| Crystal | Space group | Case | measured | Method | Volume per atom [A^3/atom] |
|---|---|---|---|---|---|
| BiSbSe3 | Pnma, #62 | - | - | PBEsol | 26.9 |
| CdHgAsCl | P3m1, #156 | - | - | PBE+D3(BJ) | 30.0 |
| ordered Ta3Sn0.5Ge0.5 | Pm-3, #200 | +1.5% biaxial strain in the (001) plane | - | PBE | 18.5 |
| CaSrTi2O6 | P4mm, #99 | - | - | MACE-MPA-0 (machine-learned potential) | 12.2 |
| Ti4CoAlN2 | P-6m2, #187 | at 1.5 GPa | - | PBEsol | 12.0 |
| LaYLu2O6 | Pm | - | - | PBE | 14.2 |
| ordered Sn0.2Si0.8C | R3m, #160 | - | - | LDA | 11.1 |
| vacancy-ordered double perovskite cesium hexachlorotungstate(IV) | Fm-3m, #225 | - | volume 29.87 Å³/atom (293 K, diffraction) | r2SCAN | 30.3 |